Computed values

SevenNet-l3i5 (machine-learned potential) run on NiAu4Ag [P4/mmm] (remark: without LO-TO splitting) finished: maximum zone-center phonon frequency (no LO-TO splitting) = 159 1/cm
rVV10 run on TaSe2H [R3m] (remark: without LO-TO splitting) finished: maximum zone-center phonon frequency (no LO-TO splitting) = 1188 1/cm
MACE-MPA-0 (machine-learned potential) run on Sr4Ta2O9 [P6_3/m], same cell size and shape as Ca4Ta2O9 (remark: without LO-TO splitting) finished: maximum zone-center phonon frequency (no LO-TO splitting) = 860 1/cm
r2SCAN meta-GGA run on Sr4N2Se [Cmcm] (remark: without LO-TO splitting) finished: maximum zone-center phonon frequency (no LO-TO splitting) = 445 1/cm
MACE-MPA-0 (machine-learned potential) run on NiCuAl [Imma] (remark: without LO-TO splitting) finished: maximum zone-center phonon frequency (no LO-TO splitting) = 532 1/cm
PET-OMat-S (machine-learned potential) run on Sn2SeTe [R-3m], same cell size and shape as Pb2SeTe (remark: without LO-TO splitting) finished: maximum zone-center phonon frequency (no LO-TO splitting) = 131 1/cm
GGA-PBEsol run on RuAl5 [P2/m] (remark: without LO-TO splitting) finished: maximum zone-center phonon frequency (no LO-TO splitting) = 389 1/cm
r2SCAN meta-GGA run on NaSe [P-1] (remark: without LO-TO splitting) finished: maximum zone-center phonon frequency (no LO-TO splitting) = 244 1/cm
r2SCAN meta-GGA run on MnPt2 [Immm] (remark: not the ground state; without LO-TO splitting) finished: maximum zone-center phonon frequency (no LO-TO splitting) = 211 1/cm
PET-OMat-S (machine-learned potential) run on ScSnTe [P4/nmm] (remark: without LO-TO splitting) finished: maximum zone-center phonon frequency (no LO-TO splitting) = 189 1/cm
HSE06 hybrid DFT run on BaHBrCl [Pm] (remark: without LO-TO splitting) finished: maximum zone-center phonon frequency (no LO-TO splitting) = 4386 1/cm
DFT-LDA run on KN3 [R-3m] (remark: without LO-TO splitting) finished: maximum zone-center phonon frequency (no LO-TO splitting) = 2131 1/cm; vs experiment: KN3 (I4/mcm): highest zone-centre phonon = 2002 cm⁻¹ (infrared)
r2SCAN meta-GGA run on InAl3P3As [Pmm2], +0.75% equibiaxial strain in (001) (remark: without LO-TO splitting) finished: maximum zone-center phonon frequency (no LO-TO splitting) = 443 1/cm
HSE06+D3(BJ) run on cinnabar-type HgSe [P3_221] (remark: without LO-TO splitting) finished: maximum zone-center phonon frequency (no LO-TO splitting) = 226 1/cm; vs experiment: HgSe (F-43m): highest zone-centre phonon = 132 cm⁻¹ (far-infrared reflectivity)
r2SCAN meta-GGA run on MgCd2Zn2O5 [R3m] (remark: without LO-TO splitting) finished: maximum zone-center phonon frequency (no LO-TO splitting) = 629 1/cm
MACE-MPA-0 (machine-learned potential) run on NbCo2Ni [P4/mmm] (remark: without LO-TO splitting) finished: maximum zone-center phonon frequency (no LO-TO splitting) = 257 1/cm